DFT results

When unstrained GeO2 (rutile, P42/mnm) is measured, the band gap is 4.68 eV (10 K, optical absorption).
Q: What does revM11 give for rutile germanium dioxide in P4_2/mnm, #136 (ε_[110] = +0.8%, uniaxial)?
A: The calculated E_g is 9.62 eV.

Q: What does GGA-PBEsol give for trigonal ordered Cd0.5Hg0.5S0.25Se0.75 in P3m1, #156?
A: The G_VRH is 14.62 GPa, the Hill-averaged Young's modulus is 40.19 GPa, the C11 is 73.65 GPa, the C12 is 46.22 GPa, the C13 is 38.92 GPa and the C33 is 84.47 GPa.

Task: estimate the OFR2 result for hexagonal ScCu2 in P6/mmm, #191.
Answer: atomic volume 15.3 Å3/atom

Task: estimate the GFN1-xTB (tight binding) result for tetragonal Si2CGe in P-4m2, #115.
Answer: calculated minimum direct band gap 0.816 eV